First-principles data

* hexagonal LaSb2As3 [No. 187]: PBE B0 60 GPa
* BaPt2 [Fd-3m]: r2SCAN B0 113 GPa
* beta-tin nitride [No. 176]: PET-OMat-S (machine-learned potential) B0 110 GPa; vs expt.: Sn3N4 (γ, spinel, Fd-3m): bulk modulus = 149 GPa (equation of state)
* rhombohedral AlCu2Pt [No. 166]: EAM (force field) (remark: doubtful: it relaxed to a cell whose proportions differ from the given one's by over 8%) B0 113 GPa
* trigonal Mo2Nb [No. 164]: MACE-MPA-0 (machine-learned potential) B0 280 GPa
* orthorhombic CSi3 [No. 63]: PET-OMat-S (machine-learned potential) B0 124 GPa
* TiMo2 [I4/mmm]: PET-OMat-S (machine-learned potential) B0 189 GPa
* Pd5Hg [P3m1]: PET-OMAD-S (machine-learned potential) B0 173 GPa
* ScBi2SbS6 [R3m]: PET-OMAD-S+D3(BJ) (machine-learned potential) B0 46 GPa
* tetragonal TiZrN2 [No. 123]: optB88-vdW B0 256 GPa
* RuRhAl2 [Fm-3m], on the lattice of RuCoAl2: PBE B0 267 GPa
* wurtzite GaN [P63mc]: SevenNet-l3i5 (machine-learned potential) B0 175 GPa; vs expt.: bulk modulus = 210 GPa (wurtzite, Brillouin scattering)
* NbW3S4Se4 [P3m1]: GFN1-xTB (tight binding) B0 57 GPa
* wurtzite ZnSe [P63mc]: MACE-MPA-0 (machine-learned potential) B0 59 GPa; vs expt.: ZnSe (F-43m): bulk modulus = 62.4 GPa
* cubic ScS (scandium monosulfide) [No. 225], on the lattice of LaS: PBE B0 9 GPa
* L12 AuAg3 [No. 221]: AM05 B0 121 GPa
* cubic BaZrO3 [Pm-3m]: rigid-ion Morse (force field) B0 180 GPa
* trigonal Al5Nb [No. 164]: r2SCAN B0 103 GPa
* trigonal Sr3Ga3Si2TaO14 [No. 150]: r2SCAN B0 106 GPa
* AgAuSn2 [P-3m1]: PET-OMat-S (machine-learned potential) B0 63 GPa
* orthorhombic Ga4PAs2Sb [No. 38]: PET-OMat-S (machine-learned potential) B0 57 GPa
* zinc-blende AlP [F-43m]: r2SCAN B0 91 GPa; vs expt.: bulk modulus = 95 GPa
* cubic Ba3SiO [No. 221]: SevenNet-0 (machine-learned potential) B0 41 GPa
* KYF4 [R-3m]: PBEsol B0 55 GPa
* InGa2P2As [I-4m2]: PET-OMAD-S (machine-learned potential) B0 68 GPa
* tetragonal TiYO2S [No. 123]: MACE-MPA-0 (machine-learned potential) B0 131 GPa
* orthorhombic LiCs2SbBr6 [No. 38]: PET-MAD-S 1.6 (machine-learned potential) B0 13 GPa
* orthorhombic Co3Ag [No. 47]: EAM (force field) B0 151 GPa
* Cr2Mn2C [P4/mmm]: PET-OMat-S (machine-learned potential) B0 186 GPa
* rhombohedral ZnSc2O4 [No. 160]: rigid-ion Morse (force field) B0 167 GPa
* ReSSe [R3m]: rVV10 B0 46 GPa
* OsPb [P213]: r2SCAN B0 144 GPa